Calculated properties

Crystal; Symmetry; Case; observed; Method; Remark; Theoretical energy gap [eV]
alpha-LiAlO2; R-3m; ε_biax = +1.5% in the (0001) plane; -; HSE06@PBE; -; 7.87
Bi2O2Se; I4/mmm; +4.5% axial strain in the [001] direction; -; HSE06@PBE; -; 1.19
Sn3S5Se; P3m1; -3% axial strain in the [0001] direction; -; HSE06@PBE; -; 1.52
WMoSe4; -; sheet, on the lattice of WMoS4; -; HSE06@PBE; -; 1.91
defect chalcopyrite ZnGa2S4; I-4; ε_biax = +2% in the (001) plane; -; PBEsol; -; 2.16
La4N2Se3; Pnnm; cell parameters taken from La4N2S3; -; HSE06; -; 1.79
InBr; Cmcm; -; band gap 2.13 eV (an indirect exciton gap, at 2 K, by wavelength-modulated absorption, on a single crystal); PBE; -; 1.05
ordered W0.5Mo0.5; Cmme; ε_biax = +0.75% in the (001) plane; -; PBE; -; 0.00
spinel MgCr2S4; -; cell parameters taken from CdCr2S4; -; HSE06; -; 2.34
ordered Zr0.5Ti0.5Si2; C2/m; ε_biax = +0.8% in the (100) plane; -; PBEsol; -; 0.00
3C-GeC; -; -; -; HSE06@PBE; -; 2.40
Hf3SiO8; C2/m; -; -; PBE; -; 2.73
In4Se3S; -; sheet, +1% biaxial strain in its plane; -; HSE06@PBE; -; 1.93
orthorhombic tridymite (SiO2); C2221; -; SiO2 (quartz, P3121): band gap 9.0 eV (approximate); HSE06@PBE; -; 7.34
LiLa4CuO8; Cmmm; +1.6% axial strain in the [100] direction; -; LDA; doubtful; 0.67
h-BN; -; under uniaxial strain of +2% in the [11-20] direction, other dimensions fixed; unstrained BN (hexagonal, P63/mmc): band gap 6.0 eV; HSE06@PBE; -; 4.73
CsRbPtI6; F-43m; -; -; PBEsol; -; 0.30
NaSbSe2; R-3m; on the lattice of NaAsSe2; unstrained NaSbSe2 (Fm-3m): band gap 1.3 eV (298 K, approximate); HSE06@PBE; -; 1.22
Cd2SnMgO4; Pmm2; +1.6% biaxial strain in the (001) plane; -; rev-vdW-DF2; -; 0.95
HgSb; Pbca; -; -; HSE06; -; 0.00
BaPbTiSnO6; F-43m; +2.4% axial strain in the [001] direction; -; GW (G0W0 from PBE); -; 3.76
Ge; Ia-3; -3% biaxial strain in the (111) plane, other dimensions held; -; PBEsol; -; 0.00
MgZnO2; Pmn21; +1.6% biaxial strain in the (001) plane, other dimensions held; Mg0.5Zn0.5O (alloy): band gap 4.5 eV (film); AM05; -; 1.91
SnMgSiGeN4; Cm; ε_biax = +1% in the (001) plane; -; HSE06@PBE; -; 1.80